Simulation summary

Within HSE06+SOC, holes in ZnTa2O6 (Imm2) is found to have a Seebeck coefficient (1e+18 cm⁻³ doping, 300 K) of 643 uV/K, a Seebeck coefficient (1e+19 cm⁻³ doping, 300 K) of 445 uV/K, a Seebeck coefficient (1e+20 cm⁻³ doping, 300 K) of 253 uV/K and a Seebeck coefficient (1e+21 cm⁻³ doping, 300 K) of 87 uV/K. Within r2SCAN+rVV10, orthorhombic Rb2PdP2 (No. 63) (at 300 K) is found to have a median speed of the phonons responsible for heat conduction along the hardest heat-flow direction of 1.3 km s⁻¹ and a κ-weighted median phonon lifetime for transport along the least conductive direction of 8.2 ps. Within r2SCAN, trigonal K3Nb3O6(BO3)2 (No. 157) (remark: signs depend on the cell's orientation) is found to have an electro-optical coefficient r33 of -35.8 pm/V, an electro-optical coefficient r13 of -6.34 pm/V, an electro-optical coefficient r51 of -6.03 pm/V and an electro-optical coefficient r11 of -1.00 pm/V. tetragonal K2HgSnSe4 (No. 121) (at 300 K) was studied in r2SCAN+rVV10, where its frequency below which phonons contribute 50% of κ_L in 100 nm grains equals 40 1/cm and its frequency below which phonons contribute 90% of κ_L in 100 nm grains equals 105 1/cm. orthorhombic BaAuAl2 (No. 63) was studied in PBEsol+SOC, where its T_c (μ* = 0.10) equals 0.43 K and its T_c (μ* = 0.16) equals 0.00 K. Within r2SCAN+SOC, rhombohedral CuScTe2 (No. 160) (remark: The undoped crystal's own electrons and holes change the coefficient by 10 μV/K or more up to 10¹⁹ per cm³ at 300 K, up to 10²⁰ at 600 K and up to 10²⁰ at 900 K, and the second set's often at heavier doping and lower temperature too. Those values, of which some even have their sign reversed, hang on the overlap, and on giving electrons and holes the same relaxation time. r2SCAN can close a real gap. HSE06 gives these bands a gap of 0.40 eV) is found to have an intrinsic thermopower at 300 K of -18 uV/K, an intrinsic thermopower at 600 K of -9 uV/K and an intrinsic thermopower at 900 K of -7 uV/K. Within r2SCAN+SOC, positive charge carriers (holes) in tetragonal AgZnPS4 (No. 82) is found to have a Seebeck coefficient (1e+18 cm⁻³ doping, 300 K) of 596 uV/K, a Seebeck coefficient (1e+19 cm⁻³ doping, 300 K) of 399 uV/K, a Seebeck coefficient (1e+20 cm⁻³ doping, 300 K) of 216 uV/K and a Seebeck coefficient (1e+21 cm⁻³ doping, 300 K) of 101 uV/K. Within r2SCAN, tetragonal HfTi2Ni4Sb4 (No. 121) (remark: without LO-TO splitting) is found to have a highest-frequency Γ mode without LO–TO splitting of 272 1/cm. Within r2SCAN+rVV10, monoclinic Ba6Te2Se3S (No. 12) is found to have a vibrational free energy F_vib at T = 50 K of 17 meV atom⁻¹, a vibrational free energy F_vib at T = 100 K of 9 meV atom⁻¹, a vibrational free energy F_vib at T = 200 K of -21 meV atom⁻¹, a vibrational free energy F_vib at T = 298 K of -63 meV atom⁻¹, a vibrational free energy F_vib at T = 600 K of -237 meV atom⁻¹ and a vibrational free energy F_vib at T = 1000 K of -528 meV atom⁻¹. Within r2SCAN+U, tetragonal Sr4Ti3IrO12 (No. 83) (remark: without LO-TO splitting) is found to have a highest-frequency Γ mode without LO–TO splitting of 825 1/cm. Within r2SCAN, BiAlO4 (Cmmm) is found to have a high-frequency dielectric constant ε_∞ of 5.44, an ionic permittivity of 8.75, a refractive index of 2.33, an optical anisotropy Δn of 0.449, a below-gap reflectance of 0.160 and an α_e of 9.54 Å³ per formula unit. rock salt HgSe (No. 225) was studied in r2SCAN (remark: has imaginary modes; without LO-TO splitting), where its highest-frequency Γ mode without LO–TO splitting equals 90 1/cm. When HgSe (F-43m) is measured, the highest zone-centre phonon is 132 cm⁻¹ (far-infrared reflectivity). half-Heusler HoAuSn (at 600 K) was studied in r2SCAN, where its lattice thermal conductivity κ_L equals 3.4 W m-1 K-1, its isotope-pure lattice thermal conductivity (LTC) equals 3.4 W m-1 K-1, its lattice thermal conductivity κ_L for 100 nm grains equals 2.3 W m-1 K-1, its thermal diffusivity of the lattice equals 2.0 mm²/s, its ρc_v equals 1.67 MJ/(m³ K) and its anharmonic phonon line width in % of frequency (heat-capacity-weighted average) equals 1.6. CuVO4 (Imma) was studied in r2SCAN and r2SCAN+rVV10, where its high-frequency dielectric constant ε_∞ equals 8.82, its refractive index equals 2.97, its optical anisotropy Δn equals 1.466, its below-gap reflectance equals 0.246, its α_e equals 11.0 Å³ per formula unit and its largest ω_LO among the polar modes equals 921 1/cm. Within r2SCAN, alpha-Bi2B8O15 is found to have an average frequency weighted by the Bi partial VDOS of 109 1/cm, an average frequency weighted by the B partial VDOS of 903 1/cm and an average frequency weighted by the O partial VDOS of 551 1/cm. Mobile electrons in skutterudite RhP3 was studied in r2SCAN+SOC (remark: The undoped crystal's own electrons and holes change the coefficient by 10 μV/K or more up to 10²¹ per cm³ at 300 K, up to 10²¹ at 600 K and up to 10²¹ at 900 K, and the second set's often at heavier doping and lower temperature too. Those values hang on the overlap, and on giving electrons and holes the same relaxation time. r2SCAN can close a real gap. HSE06 gives these bands no gap), where its Seebeck coefficient (1e+18 cm⁻³ doping, 600 K) equals -18 uV/K, its Seebeck coefficient (1e+19 cm⁻³ doping, 600 K) equals -20 uV/K, its Seebeck coefficient (1e+20 cm⁻³ doping, 600 K) equals -39 uV/K and its Seebeck coefficient (1e+21 cm⁻³ doping, 600 K) equals -84 uV/K.